First-principles data

formula	symmetry	system	functional	result	measured
tetragonal K2TaNbO6	P4/mmm, #123	[100], [001] shear strain component = +3.6%	HSE06@PBE	computed smallest direct gap 3.830 eV	-
orthorhombic KInH2O2	Amm2, #38	-	PBE	hole mass (harmonic mean over directions) 0.401 m_e	-
Cs2HgSe	Fm-3m	-	HSE06@PBE	computed band gap 2.43 eV	-
Mg2HgIn2Pb	Pm	-1% biaxial strain in the (010) plane	PBEsol	density of states within about 0.4 eV of the Fermi level 0.405 states/eV per atom; mean in-plane stress, positive in tension -0.763 GPa	-
trigonal Zn3SSe2	P3m1, #156	+0.5% axial strain in the [1-100] direction	PET-OMat-S+D3(BJ) (machine-learned potential)	energy relative to the unstrained cell 0.148 meV/atom; uniaxial stress, positive in tension 0.423 GPa	-
Li6CoCl8 Suzuki phase	-	-	LDA	volume 16.3 Å³/atom	volume = 17.99 Å³/atom (diffraction)
trigonal Hf4ZrSe10	P-3m1, #164	-1.6% biaxial strain parallel to (0001)	SevenNet-l3i5+D3(BJ) (machine-learned potential)	volume 24.0 Å³/atom	-
V6GeSi	Pm-3	+1% uniaxial strain along [001], other dimensions held	PBE	mean distance to the nearest neighbour 2.396 Å; shortest distance from V to its first shell of neighbours 2.287 Å; longest distance from V to its first shell of neighbours 2.925 Å	-